orthorhombic Zn4Ba3 (Cmcm) | r²SCAN | net moment 0.00 μB/atom
tetragonal ZnBeSi2As4 (I-4) | Boltzmann equation in r²SCAN | share of the lattice thermal conductivity that is tunnelling between modes at 300 K by the Boltzmann equation in r2SCAN 0.15 % | ratio of the best direction's lattice thermal conductivity to the worst's at 300 K by the Boltzmann equation in r2SCAN 1.12 | lattice thermal conductivity in its worst direction at 300 K by the Boltzmann equation in r2SCAN 36.21 W/(m K) | mean width of the phonons, as a share of their frequency, at 300 K by the Boltzmann equation in r2SCAN 0.41 % | mean lattice thermal conductivity in r2SCAN at 300 K 39.0 W/(m K)
NdScO3 (Pnma) | PBE0 (remark: 4f levels left out) | band gap by PBE0 6.91 eV; vs lab value: NdScO3 (Pnma): band gap 5.52 eV (film, ellipsometry)
chalcopyrite InLiSe2 | Boltzmann equation in r²SCAN | share of the lattice thermal conductivity that is tunnelling between modes at 300 K by the Boltzmann equation in r2SCAN 1.20 % | ratio of the best direction's lattice thermal conductivity to the worst's at 300 K by the Boltzmann equation in r2SCAN 1.35 | lattice thermal conductivity in its worst direction at 300 K by the Boltzmann equation in r2SCAN 6.29 W/(m K) | mean width of the phonons, as a share of their frequency, at 300 K by the Boltzmann equation in r2SCAN 1.22 % | mean lattice thermal conductivity at 300 K by the Boltzmann equation in r2SCAN 7.04 W/(m K); vs lab value: InLiSe2 (Pna21): thermal conductivity 4.9 W/(m K) (295 K)
cubic Zr4BN3 (Pm-3m) | r²SCAN with the coupling to phonons | Sommerfeld coefficient γ in r2SCAN, with any correction for spin-orbit coupling 8.87 mJ/(mol K²)
double perovskite YBa2SbO6 (Fm-3m) | r²SCAN | volume 15.0 Å³/atom
gamma-Ta2Ba4O9 (P63/m) | r²SCANh | electronic permittivity 3.50 | lowest optical vibration at Γ 38 cm⁻¹ | highest vibration at Γ, with the longitudinal shift 816 cm⁻¹
monoclinic V5C2 (C2/c) | isotropic Eliashberg theory in r²SCAN | superconducting temperature by isotropic Eliashberg theory 0.0 K
TcIr3 (P63/mmc), (0001) surface | r²SCAN | surface energy 2.61 J/m2
Nb3C2 (Fddd) | G0W0@r²SCAN | lifetime of electrons at 2 eV by G0W0 8.1 fs | inelastic mean free path of electrons at 2 eV by G0W0 2.3 nm | inelastic mean free path of electrons at 5 eV by G0W0 0.4 nm | lifetime of holes at 2 eV by G0W0 6.0 fs | inelastic mean free path of holes at 2 eV by G0W0 1.12 nm
monoclinic VTi2O5 (C2/c) | r²SCAN with the gap of HSE06, with independent particles | film's extinction coefficient k at 248 nm 0.69 | film's refractive index n at 248 nm 2.80
HfMo2 (Fd-3m), (311) surface | r²SCAN | surface energy 2.84 J/m2
orthorhombic NiLaB3O7 (Cmme), (221) face | r²SCAN+U | ionization energy 6.21 eV
rhombohedral MoDy6O12 (R-3) | HSE06 (remark: 4f levels left out) | calculated least direct gap 3.58 eV | calculated band gap with spin-orbit coupling 3.50 eV
tetragonal Ga4GeSb2Te (I-42m), temperature: 300, grain: 1 | Boltzmann equation in the hybrid HSE06 | mean lattice thermal conductivity at 300 K by the Boltzmann equation in HSE06 12.97 W/(m K) | lattice thermal conductivity in its worst direction at 300 K by the Boltzmann equation in HSE06 12.00 W/(m K) | ratio of the best direction's lattice thermal conductivity to the worst's at 300 K by the Boltzmann equation in HSE06 1.12 | mean width of the phonons, as a share of their frequency, at 300 K by the Boltzmann equation in HSE06 0.73 % | share of the lattice thermal conductivity that is tunnelling between modes at 300 K by the Boltzmann equation in HSE06 0.70 % | mean lattice thermal conductivity in grains of 1 nm at 300 K by the Boltzmann equation in HSE06 0.461 W/(m K)
B2O3-II | HSE06 | calculated least direct gap 10.89 eV
triclinic Co2P3O10 (P-1) | Boltzmann equation in r²SCAN+U | share of the lattice thermal conductivity that is tunnelling between modes at 300 K by the Boltzmann equation in r2SCAN+U 25.02 % | mean width of the phonons, as a share of their frequency, in r2SCAN+U at 300 K 3.6 %
LuCuAs2 (P4/nmm) | phonons alone in r²SCAN, at 300 K | mean free path of electrons at 300 K in r2SCAN 10.5 nm
orthorhombic CdCa3O4 (Cmmm) | strained cells' stresses (r²SCAN+rVV10) | longitudinal modulus, as AMSET was given it 225 GPa
calcite-type VBO3 | r²SCAN | net moment 0.40 μB/atom; vs lab value: net moment 0.362 μB/atom (from static magnetisation)
tetragonal BiPr2O2 (I4/mmm) | r²SCAN (remark: 4f moments left out) | net moment 0.00 μB/atom
orthorhombic Ga4Mg3O9 (Cmm2) | HSE06 | net moment 0.00 μB/atom
ThAl3 (P63/mmc), (0001) surface | r²SCAN | surface energy 1.31 J/m2
wolframite-type MgWO4 (P2/c) | r²SCAN+U | density 6.89 g/cm³ | energy above competing phases -100 meV/atom; vs lab value: density 6.89 g/cm³